PBEsol run on CuAg5 (space group Cmmm) finished: volume = 16 Å³ per atom
rev-vdW-DF2 run on strontium indium oxide (space group C2/m) (remark: doubtful: it relaxed to a cell whose proportions differ from the given one's by over 8%) finished: volume = 14 Å³ per atom [experiment: SrIn2O4 (Pnma): volume 13.10 Å³/atom (diffraction)]
PBEsol+D3(BJ) run on CS14 (space group R-3m), at a pressure of 6 GPa finished: volume = 18 Å³ per atom [experiment: CS14 (R-3m) at ambient pressure: volume 25.30 Å³/atom (diffraction)]
r2SCAN run on As2Au2NaRb3 (space group Pm) finished: volume = 31 Å³ per atom
r2SCAN+D3(BJ)-ATM+SOC run on AuBSe2 (space group I-42d) finished: volume = 19 Å³ per atom
PBEsol run on CdHgSe2 (space group P4/mmm), at 1 GPa finished: volume = 22 Å³ per atom
HSE06+D3(BJ) run on Li4H16As3PC4O12 (space group P1) (remark: doubtful: the cell isn't fully relaxed) finished: volume = 10 Å³ per atom
r2SCAN run on LiO4ScZn2 (space group I-4) finished: volume = 12 Å³ per atom
HSE06 run on In2K2S3Te (space group C2) finished: volume = 33 Å³ per atom
r2SCAN run on Cl6In2KY (space group R3), ordering with R3 symmetry, 70% of pairs unlike finished: volume = 32 Å³ per atom
PET-OMat-S (machine-learned potential) run on PbS5Zn4 (space group I-4m2) finished: volume = 23 Å³ per atom
PBEsol run on BeMg3S3Te (space group Amm2) finished: volume = 23 Å³ per atom
HSE06 run on MgS5Sn4 (space group I4/m) finished: volume = 24 Å³ per atom
r2SCAN+rVV10 run on MgO6Sn5 (space group P4mm) finished: volume = 17 Å³ per atom
LDA run on In2Cu2BiSb (space group P-4m2), at 2 GPa finished: volume = 21 Å³ per atom
r2SCAN run on Ba3Cu2O5S2Sc2 (space group I4/mmm), under biaxial strain of +0.5% in the (110) plane finished: volume = 17 Å³ per atom
SCAN run on O4SnTi (space group Cc) finished: volume = 24 Å³ per atom
HSE06+D3 run on Cl3F3GeSi (space group C2/m), at a pressure of 4 GPa finished: volume = 19 Å³ per atom
r2SCAN run on AlAs7Ga2In4 (space group C2), under biaxial strain of +0.8% in the (001) plane finished: volume = 26 Å³ per atom
rVV10 run on alpha-oxygen finished: volume = 17 Å³ per atom
rev-vdW-DF2 run on columbium (space group Pm-3n) finished: volume = 18 Å³ per atom [experiment: Nb (Im-3m): volume 18.56 Å³/atom (diffraction)]
rigid-ion Morse (force field) run on BaSn2O5 (space group C2/m) finished: volume = 15 Å³ per atom
MACE-MPA-0 (machine-learned potential) run on AuPd5Sn4 (space group Immm) finished: volume = 20 Å³ per atom
PET-OMat-S (machine-learned potential) run on Sc2Zn (space group I4/mmm) finished: volume = 21 Å³ per atom
PET-OMat-S (machine-learned potential) run on beta-zinc pyrovanadate finished: volume = 13 Å³ per atom [experiment: volume 12.71 Å³/atom (diffraction)]
r2SCAN run on LiO6Pb2Sc (space group R3) finished: volume = 13 Å³ per atom
PBEsol run on Cu4Fr3Rb (space group Pmmm), under biaxial strain of -0.5% in the (001) plane finished: volume = 36 Å³ per atom
r2SCAN run on Ge2MnRuY (space group I-4m2) finished: volume = 17 Å³ per atom
PET-OMAD-S+D3(BJ) (machine-learned potential) run on LaAlCl6 (space group C2) finished: volume = 27 Å³ per atom
r2SCAN run on As2Be (space group C2/c) finished: volume = 19 Å³ per atom
r2SCAN run on Cd12W (space group Im-3) finished: volume = 22 Å³ per atom
PBEsol run on Al2CoO6Sr2 (space group C2/m) finished: volume = 13 Å³ per atom